Calculated properties

At the r²SCAN level, LuMnAl [Imma] shows a density of states within about 0.2 eV of the Fermi level of 0.754 states/eV per atom and a largest spin moment on one atom of 3.339 μB.
At the r²SCAN level, CsGa$_{5}$S$_{8}$ [C2/m] (remark: doubtful) shows a mean electron effective mass of 1.01 electron masses.
According to HISS, COSe [R3m] (at 2 GPa) has a calculated band gap of 5.2 eV.
According to SevenNet-l3i5 (machine-learned potential), ScTiCu$_{4}$In$_{2}$ [P4/mmm] (P4/mmm atomic arrangement with 67% mixed pairs) has a volume of 17 Å³ per atom.
According to rev-vdW-DF2, Ga$_{5}$N$_{4}$Sb [R3m] (+0.5% equibiaxial strain in (0001)) has a volume of 15 Å³ per atom.
At the LDA level, Hf$_{4}$AlC$_{2}$Se [P$\bar{6}$m2] shows a density of states within about 0.2 eV of the Fermi level of 0.199 states/eV per atom.
At the r²SCAN level, SrZnF$_{4}$ [I4$_{1}$/a] (+0.5% equibiaxial strain in (100)) shows a volume of 14 Å³ per atom. In experiments on unstrained SrZnF4 (I41/a), the volume is 14.42 Å³/atom (diffraction).
According to GGA-PBEsol, HoNi₃B₂ [P6/mmm] (remark: not the ground state) has a density of 9.306 g/cm³, a mean distance to the nearest neighbour of 2.223 Å, a lattice constant a of 4.907 Å, a lattice constant c of 3.103 Å and a mean distance from the Ni site to its 4 nearest neighbours of 2.101 Å.
According to HSE, Ba$_{2}$Pt$_{3}$AgSn$_{4}$ [P$\bar{4}$m2] has a formation energy of -0.8 eV per atom.
According to GGA-PBEsol, Y$_{4}$Sb$_{3}$S [Pmm2] (+1.5% equibiaxial strain in (100)) has a density of states within about 0.2 eV of the Fermi level of 0.374 states/eV per atom, an energy relative to the unstrained cell of 4.645 meV/atom and a mean in-plane stress, positive in tension of 1.834 GPa.
According to HSE, KAlTe2 [P42/m] (+3% biaxial strain in the (001) plane) has a strain normal to the (001) plane of -0.438 %.
According to HSE, CaPt$_{2}$As [I$\bar{4}$2d] (using the BaPt$_{2}$As cell parameters) has a density of states within about 0.2 eV of the Fermi level of 0.256 states/eV per atom.
According to HSE, ordered In$_{0.8}$Al$_{0.2}$As [Cm] (+1.5% equibiaxial strain in (100)) has a longest distance from In to its first shell of neighbours of 2.675 Å and a strain normal to the (100) plane of -1.023 %.
At the rVV10 level, C$_{7}$H$_{3}$ClN$_{2}$O$_{2}$ [P$\bar{1}$] (-0.8% [010] uniaxial strain) shows a calculated band gap of 2.5 eV.
According to GGA-PBEsol, ordered NaTaSe$_{1.5}$S$_{0.5}$ [P3m1] has a calculated smallest direct gap of 1.215 eV.
At the LDA level, CdS [R3m] (-1.5% uniaxial strain along [1-100]) shows a hole mass (harmonic mean over directions) of 0.322 m_e, an energy relative to the unstrained cell of 0.817 meV/atom and a uniaxial stress, positive in tension of -0.722 GPa. Experiment gives unstrained CdS (wurtzite, P63mc) a hole mass of 0.8 m_e.